Calculated properties

SG4 gives Cu3O in P6322 (on the lattice of Cu3N) an average DOS within approximately ±0.2 eV of the Fermi level of 0.203 states/eV per atom. HSE06 predicts that ordered Mg₀.₇₅Hg₀.₂₅Se in R3̄m, rhombohedral has a theoretical direct gap Eg,dir of 1.337 eV. HSE06 gives the Mg-Ta-Rh compound MgTaRh₂ in P4/mmm, tetragonal an average DOS within approximately ±0.2 eV of the Fermi level of 0.504 states/eV per atom and a mean Fermi velocity ⟨vF⟩ of 4.819 10⁵ m/s. Experimentally, unstrained ZnTe (F-43m) has a volume of 28.08 Å³/atom (diffraction). HSE06 gives zinc telluride in P6₄22, hexagonal (-1.2% biaxial strain in the (11-20) plane) a mean atomic volume of 25.7 Å³/atom. r2SCAN predicts that the zirconium tin oxide Zr₃SnO₈ in P4̄3m, cubic (remark: without LO-TO splitting) has an ω_max(Γ) of 726 cm⁻¹. r2SCAN predicts that VW₃CN₃ in P6̄m2, hexagonal has a ΔEf of -0.56 eV per atom. HSE06+D3 predicts that YClBr2 in C2/m has a mean Br–neighbor distance (2 nearest neighbors) of 2.794 Å. r2SCAN predicts that antiperovskite Mn₃PtN (remark: not the ground state) has a ΔEf of -0.61 eV per atom. MACE-MPA-0 (machine-learned potential) gives Ag2Cu2TiTe4 in I-42m a C44 of 16.80 GPa, a Voigt-Reuss-Hill Poisson ratio ν_VRH of 0.312, a polycrystalline longitudinal sound velocity of 3.140 km s⁻¹, a transverse acoustic velocity vT in polycrystalline form of 1.640 km s⁻¹ and a Debye temperature from elastic constants of 181.3 K. HSE06 predicts that PbGe₄SeTe₄ in I4/mmm, tetragonal has a theoretical band gap Eg of 0.63 eV. AM05 predicts that the scandium indium aluminum nitride Sc₂In₂AlN₅ in R3̄m, rhombohedral has a hole effective mass (harmonic mean over directions) of 0.638 mₑ. PBEsol gives LaAlPAs in R3m a ΔEf of -0.62 eV per atom. In experiments on unstrained MnO (manganosite, Fm-3m), the band gap is 3.6 eV. r²SCAN0 predicts that manganese(II) oxide in Cmc2₁, orthorhombic (-3% biaxial strain in the (001) plane) has a theoretical band gap Eg of 3.03 eV. PBEsol predicts that wolframite-type GaTaO4 in P2/c has a ΔEf of -2.50 eV per atom. HSE06+D3(BJ) gives PN2F5 in P1 a theoretical direct gap Eg,dir of 10.41 eV. In the lab, BiSCl (Pnma) shows a volume of 25.79 Å³/atom (diffraction). rev-vdW-DF2 predicts that BiSCl in P63mc has a mean atomic volume of 28.0 Å³/atom. MACE-MPA-0 (machine-learned potential) gives Al₄N₃P in I4̄2m, tetragonal a B0 of 155 GPa. r²SCAN+D3(BJ) predicts that Y₂InSbTe₆ in Cm, monoclinic has a density ρ of 5.785 g cm⁻³, a mean nearest-neighbour (NN) spacing of 2.940 Å, an a-axis length of 21.17 Å, a length of lattice vector b of 4.273 Å, a length of lattice vector c of 7.568 Å and a β (conventional cell) of 98.31 deg. DD-r²SCANH predicts that zinc silicon nitride in R3̄m, rhombohedral (+0.5% uniaxial strain along [0001]) has a theoretical band gap Eg of 4.01 eV. HISS gives copper thiophosphate in I4̄2m, tetragonal a theoretical band gap Eg of 2.60 eV. MN12-SX gives RhAsSe in P213 a theoretical band gap Eg of 1.88 eV. PBEsol predicts that Cu₂Sn₂AsBiSb₂ in C2, monoclinic has a mean atomic volume of 27.3 Å³/atom. PBEsol gives magnesium cyanamide in R3̄m, rhombohedral (+1% biaxial strain in the (11-20) plane) a lowest optical phonon frequency at Γ (imaginary shown as negative) of 244.3 cm⁻¹ and a 300 K lattice thermal conductivity (LTC) transverse to the c axis of 20.21 W/(m K). BEEF-vdW gives the niobium silicide Nb₅Si in Cmmm, orthorhombic an average DOS within approximately ±0.2 eV of the Fermi level of 0.871 states/eV per atom.